Computed values

GaTi₂HfB (space group P4/mmm) by PBEsol+DMFT => largest persistent d-electron local moment in the paramagnet 0.164 Bohr magnetons, largest instantaneous d-shell magnetic moment 1.594 Bohr magnetons, quasiparticle mass enhancement factor m*/mb 1.177
Nb₂TaN₅ (space group Cmc2₁) by PBEsol => compression modulus 241 GPa
Tl₂CaSiSe₄ (space group I4̄2m) by PET-OMat-S (machine-learned potential) (remark: without LO-TO splitting) => top zone-centre optical mode 382 cm⁻¹
V₂GaInO₈ (space group C2/m) by HSE06 (remark: doubtful: it includes the strain energy of another functional's geometry) => energy of mixing ΔE_mix (reference states: InVO₄ and GaVO₄, both in space group Cmcm) -0.363 meV atom⁻¹
ZnLiCsSe₂ (space group I4̄m2) by PBEsol => static k value 10.2
NiAs-type magnesium telluride (space group P6₃/mmc), +1.5% equibiaxial strain in (112̄0) by LDA => cell volume per atom 26.1 Å³ per atom; vs experiment: unstrained MgTe (P63mc): volume = 32.42 Å³/atom (diffraction)
Ti2As (space group I4/mmm) by HISS => density of electronic states g(E) within roughly 0.2 eV on either side of the Fermi level 0.431 states/eV per atom
Hf3TaCN3 (space group Immm) by HSE06 (remark: doubtful: it includes the strain energy of another functional's geometry) => ΔHf -1.46 eV/atom
TaMo₂VS₈ (space group Pmm2), applied [010]–[100] shear of +3% by HSE06+D3(BJ) => calculated E_gap 0.00 eV
Al₆Ti₂Y (space group P6/mmm) by PBEsol => compression modulus 99 GPa
Mg2AuGaS4 (space group I-42m) by r2SCAN => harmonic mean of the directional hole effective masses 1.871 mₑ
indium(II) selenide (space group C2/m), -0.75% equibiaxial strain in (100) by rVV10 (remark: doubtful: it relaxed to a cell whose proportions differ from the given one's by over 8%) => lowest optical-branch frequency at the BZ center (negative for an imaginary mode) 49.36 cm⁻¹